Calculated properties

WC predicts that trigonal HfZr3Ti3In [No. 156] (2:2 superlattice) has a calculated band gap of 0.00 eV.

DFT-LDA gives hexagonal Cr2Co2SiGe [No. 187] (1:1 superlattice) a density of states within about 0.4 eV of the Fermi level of 1.225 states/eV per atom, a spin polarisation near the Fermi level of 18.20 % and a largest spin moment on one atom of 0.823 μB.

SevenNet-l3i5 (machine-learned potential) gives rhombohedral WB2 [No. 166] a volume of 9.3 Å³ per atom. In experiments on WB2 (P6/mmm), the volume is 8.03 Å³/atom (diffraction).

r2SCAN meta-GGA predicts that tetragonal AgAuGa2S4 [No. 82] (1:1 superlattice) has a volume of 21.3 Å³ per atom.

WC gives Zr3Ta3Al2 [R32] (remark: doubtful: it includes the strain energy of another functional's geometry) a formation energy of -0.11 eV per atom.

r²SCAN+rVV10 gives tetragonal Ir4CoPtNi2 [No. 115] (2:2 superlattice) a volume of 12.8 Å³ per atom.

WC predicts that Fe2Co4ZnSi [P4/mmm] (1 + 1 superlattice) has a density of states within about 0.4 eV of the Fermi level of 0.522 states/eV per atom, a spin polarisation near the Fermi level of -15.04 % and a largest spin moment on one atom of 2.747 μB.

DFT (PBEsol) predicts that monoclinic AuInGeSe2S2 [No. 5] (1:1 superlattice) has a mean distance from Se to its 3 nearest neighbours of 2.534 Å and a mean distance from S to its 3 nearest neighbours of 2.405 Å.

r2SCAN meta-GGA gives ZrAuGa [P63/mmc] an elastic constant C33 of 141.5 GPa, an elastic constant C44 of 53.27 GPa, a Poisson's ratio (Hill average) of 0.312, a longitudinal speed of sound in a polycrystal of 4.421 km/s, a transverse speed of sound in a polycrystal of 2.308 km/s and an elastic Debye temperature of 292.5 K.

DFT (PBEsol) gives tetragonal Ir2Ni3 [No. 139] a lattice constant a of 2.623 Å, a lattice constant c of 17.38 Å, a density of 15.57 g/cm³, a mean distance to the nearest neighbour of 2.521 Å and a mean distance from Ni to its 12 nearest neighbours of 2.561 Å.

SCAN gives hexagonal InAlSb2 [No. 186] (remark: doubtful: it includes the strain energy of another functional's geometry) a formation energy of 0.03 eV per atom.

DFT (PBEsol) predicts that tetragonal Ti2Cu3 [No. 129] has a lattice constant a of 3.112 Å, a lattice constant c of 13.80 Å, a density of 7.115 g/cm³, a mean distance to the nearest neighbour of 2.562 Å and a mean distance from Ti to its 10 nearest neighbours of 2.668 Å. As measured, Ti2Cu3 (P4/nmm) has a = 3.13, c = 13.95 Å (tetragonal).

DFT (PBEsol) gives tetragonal NbZnCd2 [No. 123] a density of 9.063 g/cm³, a mean distance to the nearest neighbour of 2.882 Å, a lattice constant a of 4.076 Å, a lattice constant c of 4.226 Å and a mean distance from Nb to its 12 nearest neighbours of 2.918 Å.

HISS+SOC gives monoclinic Sc2SeSF2 [No. 11] (2:2 superlattice) a calculated band gap of 1.68 eV.

r2SCAN meta-GGA gives PdPtNi6 [P-6m2] (1 + 1 superlattice) a volume of 11.9 Å³ per atom.

mBEEF predicts that tetragonal MoFePt2 [No. 123] has a formation energy of -0.41 eV per atom.